First-principles data

AuCuNiSn (Pmn21) | DFT-PBEsol | density of states within about 0.2 eV of the Fermi level: 0.458 states/eV per atom
rock-salt InSb (Fm-3m), +1% biaxial strain in the (001) plane | DFT (LDA) | volume: 26.8 Å³/atom; vs measured: unstrained InSb (F-43m): volume = 34.12 Å³/atom (diffraction)
GaP (R-3m) | DFT-PBEsol | theoretical smallest direct gap: 1.147 eV; vs measured: GaP (zincblende, F-43m): smallest direct gap = 2.78 eV (300 K)
MnBi2P2I2 (R-3m), under biaxial strain of -1% in the (0001) plane | DFT (LDA) | net magnetic moment: 0.65 μB/atom
MgCuO2 (Pm) | DFT-PBE | lattice constant a: 5.274 Å | lattice constant b: 3.301 Å | lattice constant c: 11.40 Å | density: 4.011 g/cm³ | mean distance to the nearest neighbour: 1.953 Å | β of the conventional cell: 90.86 °
TaNbMo2 (P2/m) | PET-MAD-S 1.6 (machine-learned potential) | formation energy: -0.07 eV/atom
ZrSSe, 2D form, in-plane ε_xx = ε_yy = -1.5% | optB88-vdW | theoretical band gap: 0.53 eV
Sr2CaHf2O7 (I4mm) | DFT-PBE | theoretical band gap: 3.60 eV
AlB7N8 (Fmm2), at p = 2 GPa | GFN1-xTB (tight binding) (remark: doubtful) | hole mass (harmonic mean over directions): 1.024 m_e
ordered Si0.125Ge0.875 (P3m1) | DFT-r2SCAN | lowest optical phonon at the zone centre (negative if imaginary): 53.91 cm⁻¹
BaCu2SnSe4 (Ama2), -3% (001) biaxial strain, out-of-plane dimension fixed | HSEsol | theoretical smallest direct gap: 1.424 eV; vs measured: unstrained BaCu2SnSe4 (orthorhombic, Ama2): band gap = 1.72 eV
CrAlB3 (Cm), -3% biaxial strain in the (001) plane | MACE-MPA-0 (machine-learned potential) | energy relative to the unstrained cell: 25.99 meV/atom | mean in-plane stress, positive in tension: -16.37 GPa